1. Ni2ZrTi (C2/m), at 5 GPa: DFT (PBEsol) volume 14.3 Å³ per atom
2. LiSbSe2 (R-3m): PET-OMat-S (machine-learned potential) lowest optical phonon at the zone centre (negative if imaginary) 24.74 cm⁻¹
3. Sn2Pb3MgTe6 (P3m1): vdW-DF2 hole mass (harmonic mean over directions) 0.154 m_e
4. PuIn2 (Cmmm), +0.75% biaxial strain in the (100) plane: HSEsol (remark: not the ground state; doubtful: the result may have an error that comes from the set-up or the analysis) largest spin moment on one atom 5.008 μB
5. ordered Mg0.2Zn0.8O (Immm), under biaxial strain of +2% in the (001) plane: DFT (r2SCAN) (remark: doubtful) hole mass (harmonic mean over directions) 0.894 m_e
6. CoBa2PO6 (Fm-3m), ferromagnetic (001) planes stacked antiferromagnetically: TASK calculated band gap 0.71 eV
7. GaMnCu2 (Fm-3m), up-up-down-down spin configuration: MS-B86bl calculated band gap 0.00 eV
8. CoMn4Ta5 (P4/mmm): PET-OMat-S (machine-learned potential) shear modulus (Hill average) 93.02 GPa, Young's modulus (Hill average) 245.0 GPa, elastic constant C11 386.3 GPa, elastic constant C12 133.3 GPa, elastic constant C13 153.5 GPa, elastic constant C33 355.8 GPa
9. Pt3V5 (P-4m2): PET-MAD-S 1.6 (machine-learned potential) formation energy -0.49 eV per atom
10. PtCoMnHf (Pmmm), lattice parameters set to VMnCoPt values: GAM magnetic moment 0.93 μB per atom
11. Au2ClF3 (C2), C2 order with 38% unlike pairs: r2SCAN+D3(BJ) (remark: doubtful: it includes the strain energy of another functional's geometry) energy relative to the C2 order with 50% unlike pairs 2.157 meV/atom
12. AlRu9 (P-6m2): GFN1-xTB (tight binding) volume 13.9 Å³ per atom
13. SnHgAg2Se4 (Pmn21), uniaxial strain ε = +1% along [001]: DFT (PBEsol) energy relative to the unstrained cell 0.497 meV/atom, uniaxial stress, positive in tension 0.588 GPa
14. paratellurite (tellurium dioxide), under biaxial strain of +1% in the (001) plane: DFT (PBEsol) calculated smallest direct gap 2.895 eV; vs lab value: unstrained TeO2 (alpha-TeO2 (paratellurite), P41212): smallest direct gap = 3.79 eV (powder, diffuse reflectance spectroscopy)
15. PF3 (Ama2), -1.5% biaxial strain in the (100) plane: GW (G0W0@r2SCAN) calculated smallest direct gap 10.52 eV
16. yttrium tantalate (YTaO4) (Cmc21): DFT (PBEsol) (remark: doubtful) electron effective mass 1.63 electron masses